SiC [P3m1] by r2SCAN meta-GGA -> calculated smallest direct gap 3.289 eV [experiment: SiC (3C, F-43m): smallest direct gap 6.0 eV (298 K)]
smithsonite (ZnCO<sub>3</sub>) [#167], -0.8% (0001) biaxial strain by PBE0@PBE -> calculated band gap 6.7 eV
orthorhombic PdNiAg<sub>2</sub> [#47], +0.8% (010) biaxial strain by SevenNet-l3i5 (machine-learned potential) -> volume 16 Å³/atom
cubic WGeO<sub>4</sub> [#198] by revPBE (remark: doubtful: it includes the strain energy of another functional's geometry) -> energy relative to the Pnna structure -24.32 meV/atom
orthorhombic TeO<sub>2</sub> [#19] by DFT (PBEsol) -> density 5.915 g/cm³, mean distance to the nearest neighbour 1.901 Å, lattice constant a 4.259 Å, lattice constant b 4.930 Å, lattice constant c 8.535 Å, shortest distance from Te to another atom 1.876 Å [experiment: a = 4.343 Å (single crystal, 296 K, single-crystal X-ray diffraction, on the paper's own axes); TeO2 (paratellurite, P41212): density 6 g/cm³ (293 K)]
Nb7MoN8 [Pmm2] by MACE-MPA-0 (machine-learned potential) -> bulk modulus 296 GPa
HfMoN2 [P-6m2] by r2SCAN meta-GGA -> volume 11 Å³/atom
Cs2TeI6 [Fm-3m] by r2SCAN meta-GGA -> calculated smallest direct gap 1.892 eV